Calculated properties

ZrTi3O8 (space group P2/m), -3% biaxial strain in the (100) plane
functional: DFT-PBE
hole effective mass m<sub>h</sub>* harmonically averaged over directions: 4.375 m_e
strain energy per atom: 19.55 meV atom⁻¹
average in-plane normal stress (+ tensile, − compressive): -9.082 GPa

W2MoO9 (space group Cmmm), +3% uniaxial strain along [001]
functional: DFT-PBE
unit-cell parameter a: 5.404 angstrom
lattice constant b: 16.21 angstrom
c: 3.943 angstrom
crystal density: 5.844 g/cm3
average distance from each atom to its closest neighbor: 1.924 angstrom
smallest first-neighbour distance of oxygen: 1.904 angstrom

tetragonal zirconium disulfide (space group P4<sub>2</sub>/nmc, tetragonal)
functional: DFT-PBEsol
unit-cell parameter a: 4.368 angstrom
c: 6.295 angstrom
crystal density: 4.296 g/cm3
average distance from each atom to its closest neighbor: 2.538 angstrom
shortest interatomic distance involving Zr: 2.538 angstrom
expt.: ZrS2 (P-3m1): density = 3.82 g/cm³ (pycnometry)

hcp Li (space group P63/mmc), +2% uniaxial strain along [11-20]
functional: optB88-vdW
D(E) averaged from about 0.2 eV below to about 0.2 eV above E<sub>F</sub>: 0.487 states/eV per atom
average Fermi velocity: 7.642 10⁵ m/s
strain energy per atom: 0.223 meV atom⁻¹
σ<sub>uniaxial</sub> (tensile > 0): 0.154 GPa

stannite SnHgCu<sub>2</sub>Se<sub>4</sub>, +3% axial strain in the [001] direction
functional: DFT-PBEsol
strain energy per atom: 2.207 meV atom⁻¹

orthorhombic Al<sub>3</sub>As<sub>2</sub>Sb (space group Imm2, orthorhombic)
functional: DFT-PBEsol
G<sub>Hill</sub>: 35.25 GPa
modulus of elasticity (Hill average): 89.58 GPa

CoNiSi4 (space group R-3m), -2.4% uniaxial strain along [0001], other dimensions held
functional: DFT-PBE
average distance from each atom to its closest neighbor: 2.277 angstrom
smallest first-neighbour distance of cobalt: 2.232 angstrom
maximum first-shell bond length around cobalt: 2.328 angstrom

monoclinic SnSi<sub>5</sub>Ge<sub>6</sub> (space group Cm, monoclinic), +2.4% axial strain in the [100] direction
functional: PET-OMAD-S (machine-learned potential)
mean atomic volume: 23 Å^3/atom

rhombohedral NbTaLi<sub>2</sub>O<sub>6</sub> (space group R-3, rhombohedral)
functional: PBE0@PBE
calculated E<sub>g</sub>: 5.5 eV

trigonal B<sub>3</sub>ScAl<sub>2</sub>N<sub>6</sub> (space group P31m, trigonal)
functional: RPBE
calculated smallest valence-to-conduction band gap at the same k-point: 3.697 eV

rhombohedral zinc metastannate (space group R3m, rhombohedral), +1.2% isotropic strain within the (0001) plane
functional: rev-vdW-DF2
lowest q = 0 optical phonon frequency ν<sub>opt</sub> (minus sign if imaginary): 117.2 cm^-1

monoclinic ordered Si<sub>0.5</sub>Ge<sub>0.5</sub> (space group Cm, monoclinic), +3% axial strain in the [100] direction
functional: HSE06@PBE
remark: doubtful: the step to a band edge, which was taken from another method's bands, may not hold here
calculated E<sub>g</sub>: 0.6 eV
expt.: Si0.5Ge0.5 (alloy, amorphous): optical gap = 1.45 eV (film, hydrogenated a-Si,Ge:H, about 50 at.% Ge, glow discharge, Tauc plot)

WC-type niobium nitride
functional: DFT-PBE
mean atomic volume: 11 Å^3/atom
expt.: volume = 10.44 Å³/atom (diffraction)

Li2VTe2 (space group P-4m2)
functional: DFT-PBEsol
D(E) averaged from about 0.2 eV below to about 0.2 eV above E<sub>F</sub>: 0.497 states/eV per atom
near-E<sub>F</sub> spin polarization: 100 %
maximum spin magnetic moment on a single atom: 3.279 μ_B

PtCo2NiB4 (space group Pm)
functional: DFT-PBEsol
avg. NN distance at the Pt site (7 neighbors): 2.262 angstrom

trigonal ordered AlAs<sub>0.5</sub>Sb<sub>0.5</sub> (space group P3m1, trigonal)
functional: DFT-PBE
lowest q = 0 optical phonon frequency ν<sub>opt</sub> (minus sign if imaginary): 55.50 cm^-1

tetragonal ordered Hf<sub>0.25</sub>Zr<sub>0.75</sub>O<sub>2</sub> (space group P-4m2, tetragonal)
functional: DFT-PBE
electron effective mass: 0.90 m_e

trigonal Ti<sub>2</sub>HfO<sub>6</sub> (space group P-3m1, trigonal), keeping the HfZr<sub>2</sub>O<sub>6</sub> lattice
functional: DFT-PBEsol
average distance from each atom to its closest neighbor: 2.115 angstrom
avg. NN distance at the Ti site (8 neighbors): 2.163 angstrom

PbGe4Se3Te2 (space group R3m)
functional: optB88-vdW
hole effective mass m<sub>h</sub>* harmonically averaged over directions: 0.342 m_e

orthorhombic Zr<sub>5</sub>MgBa<sub>4</sub>O<sub>15</sub> (space group Cmmm, orthorhombic)
functional: DFT-PBE
lowest q = 0 optical phonon frequency ν<sub>opt</sub> (minus sign if imaginary): -212.3 cm^-1

Li6CdZn (space group R-3m)
functional: TPSS
mean atomic volume: 17 Å^3/atom

orthorhombic MnZr<sub>3</sub>Hf<sub>4</sub> (space group Pmm2, orthorhombic)
functional: DFT (LDA)
D(E) averaged from about 0.2 eV below to about 0.2 eV above E<sub>F</sub>: 1.064 states/eV per atom
near-E<sub>F</sub> spin polarization: 4.86 %
maximum spin magnetic moment on a single atom: 3.086 μ_B

orthorhombic RuOS (space group Pmn2<sub>1</sub>, orthorhombic), -1.6% isotropic strain within the (001) plane
functional: SevenNet-l3i5 (machine-learned potential)
remark: doubtful: it relaxed to a cell whose proportions differ from the given one's by over 8%
strain energy per atom: 2.659 meV atom⁻¹
average in-plane normal stress (+ tensile, − compressive): -1.914 GPa

tetragonal SnAl<sub>2</sub>BaO<sub>6</sub> (space group I-42m, tetragonal)
functional: DFT (LDA)
calculated E<sub>g</sub>: 0.8 eV

Ir2Se3 (space group Pbcn), -1.5% biaxial strain in the (001) plane
functional: DFT-PBEsol
mean atomic volume: 18 Å^3/atom

rhombohedral NiCr<sub>3</sub>Co<sub>2</sub>O<sub>8</sub> (space group R-3m, rhombohedral)
functional: PBE+U
mean atomic volume: 11 Å^3/atom

Li2Sn2O5 (space group Ccc2), +0.5% uniaxial strain along [010]
functional: DFT-PBEsol
maximum first-shell bond length around tin: 2.005 angstrom
mean transverse strain ε<sub>trans</sub>: -0.238 %

pyrochlore lutetium titanate, at 4 GPa
functional: DFT-PBEsol
calculated E<sub>g</sub>: 2.6 eV

wurtzite indium arsenide (space group P6<sub>3</sub>mc, hexagonal), +2% isotropic strain within the (0001) plane
functional: r²SCAN+D3(BJ)
strain energy per atom: 8.808 meV atom⁻¹
average in-plane normal stress (+ tensile, − compressive): 2.398 GPa

orthorhombic Pd<sub>2</sub>Pt<sub>4</sub>Ge<sub>3</sub> (space group Amm2, orthorhombic)
functional: DFT-PBE
mean atomic volume: 16 Å^3/atom

WC-type hafnium nitride
functional: DFT-PBEsol
crystal density: 13.73 g/cm3
average distance from each atom to its closest neighbor: 2.276 angstrom
unit-cell parameter a: 3.060 angstrom
c: 2.872 angstrom
shortest interatomic distance involving Hf: 2.276 angstrom
expt.: HfN (fcc, Fm-3m): density = 13.84 g/cm³ (theoretical density)

monoclinic Ti<sub>7</sub>HfSi<sub>7</sub>Ge (space group Pm, monoclinic), +3% isotropic strain within the (001) plane
functional: DFT-r2SCAN
D(E) averaged from about 0.4 eV below to about 0.4 eV above E<sub>F</sub>: 0.403 states/eV per atom
strain energy per atom: 25.11 meV atom⁻¹
average in-plane normal stress (+ tensile, − compressive): 8.402 GPa